Calculated properties

Cr1 Mn4 W1 (space group #216), Fe incorporated on the W sublattice, site fraction 1/4 / PBEsol / electronic density of states near the Fermi level (within about 0.4 eV) 1.240 states/eV per atom / spin polarisation of the electronic states near the Fermi level 2.34 % / net spin magnetization integrated over the cell 0.197 μ_B / maximum atom-resolved spin moment 0.947 μ_B
Li2 O3 Ta1 (space group #12), neutral O vacancy (site 1 of 2), 36-site supercell, all Δμ = 0 relative to the elemental phases / MACE-MPA-0 (machine-learned potential) / energy of formation 5.8 eV
CsRbOsO4 (space group I-4), K substituting for Rb, 1 in 4 / r2SCAN / cell length a 6.673 angstrom / length of lattice vector c 8.356 angstrom / mean distance between the dopant and its 4 nearest neighbours 2.662 angstrom / volume change per atom -1.140 %
ordered WGe0.2Si1.8 (space group #107) / PBEsol / C33 538.0 GPa / C44 206.0 GPa / polycrystalline Poisson's ratio ν (Hill average) 0.167
Ge4 Ni2 Zr3 (space group #12), neutral Zr vacancy (8-fold site), 27-site supercell, all Δμ = 0 relative to the elemental phases / LDA (remark: doubtful: it includes the strain energy of another functional's geometry) / energy of formation 2.7 eV
Ca2 Hf1 O4 (space group #55), (100)-oriented surface, slab thickness = 11.4 Å / vdW-DF-C09 / ionization energy 5.5 eV
hexagonal Gd2O2S (space group #164), (10-11)-oriented surface, slab thickness = 8.9 Å / HISS / calculated electronic band gap 1.2 eV [experimental value: bulk Gd2O2S (P-3m1): optical gap = 4.6 eV (roughly, at an unstated temperature)]
Co5 Ni1 Se8 (space group #119), neutral Se vacancy (next to 4 Co), 28-atom supercell / PBEsol / electronic density of states near the Fermi level (within about 0.4 eV) 0.683 states/eV per atom / spin polarisation of the electronic states near the Fermi level -8.38 % / net spin magnetization integrated over the cell 2.375 μ_B / maximum atom-resolved spin moment 1.447 μ_B
B1 In2 P3 (space group #119), (100)-oriented surface, slab thickness = 7.5 Å / sX-LDA (remark: doubtful: it includes the strain energy of another functional's geometry) / γ_surf 0.6 J m-2
Fe1 Ir1 Si2 Y1 (space group #119), (100)-oriented surface, slab thickness = 6.0 Å / HSE06 / net magnetization 0.6 μB/atom
Au1 Co1 In2 Sb2 (space group #166), (11-20)-oriented surface, slab thickness = 4.4 Å / HSE06 / work function φ 4.4 eV
K2BaMo2O8 (space group R-3m), neutral O vacancy (2-fold site), 26-atom cell, from the pure elements / r2SCAN / energy of formation 5.1 eV
cubic BAs (space group #216), (110)-oriented surface, slab thickness = 22.0 Å / LAK / calculated electronic band gap 0.7 eV [experimental value: BAs (cubic, F-43m): band gap = 2.1 eV (single crystal, (110) face, approximate, interior of cleaved surface, p-type, possible tip-induced band bending, scanning tunnelling spectroscopy)]
H1 S2 Ta1 (space group #160), 2D sheet, 2L / rev-vdW-DF2 / EA 4.3 eV
Mn1 Na2 Se4 Si1 (space group #81) / evGW@r2SCAN / calculated largest gap near EF 3.821 eV / calculated highest occupied to lowest unoccupied eigenvalue gap 3.821 eV
RhAl3 (space group P63/mmc) / SG4 / electronic density of states near the Fermi level (within about 0.4 eV) 0.224 states/eV per atom
S3 Ti1 V1 (space group #11), Se incorporated on the S sublattice (4-fold site), site fraction 1/18 / HSE06 / electronic density of states near the Fermi level (within about 0.4 eV) 0.410 states/eV per atom
ordered Mg0.8Cd0.2Te (space group #160) / PET-MAD-S 1.6 (machine-learned potential) / enthalpy of formation -1.0 eV/atom
Hf1 O3 Zn1 (space group #161) / HSE06 / calculated electronic band gap 5.4 eV
Al4 Ru5 Ta1 (space group #123), Ir incorporated on the Ru sublattice (next to 4 Al, 6 Ru and 4 Ta), site fraction 1/20 / N12 / electronic density of states near the Fermi level (within about 0.4 eV) 0.565 states/eV per atom
O6 Os1 Ru1 Sr1 (space group #149), (11-20)-oriented surface, slab thickness = 7.9 Å / r2SCAN (remark: doubtful) / ionization energy 5.1 eV
Co4 Cu1 Pt5 (space group #123), (110)-oriented surface, slab thickness = 7.6 Å / r2SCAN+rVV10 / work function φ 5.2 eV
Ge1 Si7 Sn4 (space group #8), neutral Si vacancy (site 2 of 7), 36-site supercell, all Δμ = 0 relative to the elemental phases / PET-OMat-S (machine-learned potential) (remark: doubtful: a label or description may not fit the structure that was computed) / energy of formation 0.9 eV
P2 Pt2 Sr1 Y1 (space group #164), (11-20)-oriented surface, slab thickness = 6.1 Å / r2SCAN / electronic density of states near the Fermi level (within about 0.2 eV) 0.786 states/eV per atom